Computed values

According to DFT-PBE, zircon GdVO$_4$ has a largest atomic spin magnetic moment of 6.778 μ_B.
According to DFT-PBEsol, Si substituting for N (site 3 of 8) in Ga3V3N8 (Pm) (1 in 16) (remark: doubtful) has a largest atomic spin magnetic moment of 0.953 μ_B.
At the DFT-PBEsol level, rhombohedral AgCrS$_2$ (R3m, no. 160) ((0001) biaxial strain, ε$_∥$ = -2%) shows a largest atomic spin magnetic moment of 2.559 μ_B. As measured, AgCrS2 (R3m) has an ordered moment of 2.66 μB (for Cr, at 1.5 K, by neutron diffraction, on a powder).
At the DFT-PBEsol level, a mercury substitutional on aluminum (site 3 of 4) in trigonal GaAl$_2$N$_3$ (P3m1, no. 156) (sublattice concentration 1/16) shows a largest atomic spin magnetic moment of 0.191 μ_B.
At the DFT-PBEsol level, a neutral vanadium antisite on the zinc site in monoclinic ZnV$_2$O$_6$ (C2, no. 5) (36 atoms per supercell) (remark: doubtful) shows a largest atomic spin magnetic moment of 1.494 μ_B.
According to LDA+U, MnS (Cmc21) has a largest atomic spin magnetic moment of 4.392 μ_B. Experiment gives MnS (α, Fm-3m) an ordered moment of 5 μB (for Mn, low temperature, neutron diffraction).
According to DFT (LDA), cubic CdCuAl$_4$O$_8$ (F$\bar{4}$3m, no. 216) has a largest atomic spin magnetic moment of 0.591 μ_B.
At the DFT-PBEsol level, a neutral fluorine vacancy defect in cubic BaF$_2$ (24 atoms per supercell) shows a largest atomic spin magnetic moment of 0.026 μ_B.
According to DFT-r2SCAN, N substituting for O (site 3 of 6) in TaVO5 (Pmm2) (5% N) (remark: doubtful) has a largest atomic spin magnetic moment of 0.601 μ_B.
At the DFT-PBE level, Co substituting for Ru in hcp Ru (P63/mmc) (4.17% Co) (remark: doubtful) shows a largest atomic spin magnetic moment of 0.286 μ_B.
At the DFT-PBE level, tetragonal MnNiO$_2$ (P4/mmm, no. 123) (remark: not the ground state) shows a largest atomic spin magnetic moment of 4.137 μ_B.
According to DFT (LDA), a freestanding sheet of rhombohedral GeCrTe$_3$ (R$\bar{3}$, no. 148) (2-layer) has a largest atomic spin magnetic moment of 3.420 μ_B.